Simulation summary

[SCAN] Ti5MoN6 (C2/m, no. 12): density of states N(E) averaged over approximately E_F ± 0.4 eV = 0.429 states/eV per atom
[WC] kagome FeGe, antiferromagnetic order between adjacent (0001) planes: net magnetic moment μ = 0.00 μB per atom; vs experiment: FeGe (cubic B20, P213): saturation moment per atom = 0.5 μB